When Hg3TeS2 (C2, no. 5) is calculated with HSE06, the theoretical direct band gap is 1.38 eV. We ran r²SCAN+rVV10 on Na3GdCl6 (R-3) and found that its theoretical direct band gap is 4.44 eV. We ran r2SCAN on CsClF2 (I4/mcm) and found that its theoretical direct band gap is 4.06 eV. We ran HSE06 on SrSiN2 (P21/c) and found that its theoretical direct band gap is 4.22 eV. As measured, it has a band gap of 4.2 eV (powder, diffuse reflectance).